Calculated properties

According to GGA-PBE, a (100)-oriented surface of NbAs (space group I4_1md) (film 6.9 angstroms in thickness) has a work function of 4.56 eV.

At the GGA-PBE level, a (010)-oriented surface of TiSi (space group Cmmm) (film 8.4 angstroms in thickness) shows a work function of 3.58 eV.

At the GGA-PBE level, the point defect Bi_Ti in a sheet of TiSe2 (dopant: Bi, 14.3%) shows a work function of 5.49 eV.

According to r²SCAN, a slab cut parallel to the (110) plane of Hf2Au (around 9 Å in thickness) has a work function of 4.00 eV.

According to GGA-PBE, a (110) film of FeN (about 9 Å thick, with Mn for the outermost Fe) has a work function of 5.16 eV.

At the GGA-PBEsol level, a (001)-oriented surface of Li4RhH4 (space group I4/m) (film 4.0 angstroms in thickness) shows a work function of 3.07 eV.

At the GGA-PBE level, the (110) surface of WMoGeSi3 (space group P4mm) (4.6 Å film) shows a work function of 4.45 eV.

At the GGA-PBEsol level, the (110) surface of Ta2MoCo (space group Fm-3m) (6.6 Å film) shows a work function of 4.71 eV.

At the DFT-LDA level, a sheet of VNbS4 (space group Pm) (2 layers) (remark: doubtful) shows a work function of 6.33 eV.

At the GGA-PBE level, a (001)-oriented surface of Ag2Ni3Sn2 (space group C2/m) (film 5.1 angstroms in thickness) shows a work function of 4.36 eV.

According to optB88-vdW, a 2D sheet of TaSe2 (space group P6_3/mmc) (4-layer stack) has a work function of 5.66 eV. When TaSe2 (P63/mmc) is measured, the work function is 5.5 eV (film, 4 layers, in-situ ultraviolet photoemission).

According to GGA-PBE, a (100)-oriented surface of FeCo3 (space group P2/m) (film 8.4 angstroms in thickness) has a work function of 4.39 eV.

According to GGA-PBEsol, a slab cut parallel to the (0001) plane of VSi2 (around 10 Å in thickness) has a work function of 4.19 eV.

According to WC, a (0001)-oriented surface of α-Ti2O3 (film 6.9 angstroms in thickness) has a work function of 2.64 eV. Measurements on Ti2O3 (R-3c) find a work function of 3.9 eV (single crystal, (10-12) face, UHV cleaved).

According to BLYP, the (010) surface of WMoSi4 (space group Cmmm) (15.6 Å film) has a work function of 4.12 eV.

According to r²SCAN, a (100)-oriented surface of TiAl2 (space group Cmmm) (film 3.9 angstroms in thickness) has a work function of 4.23 eV.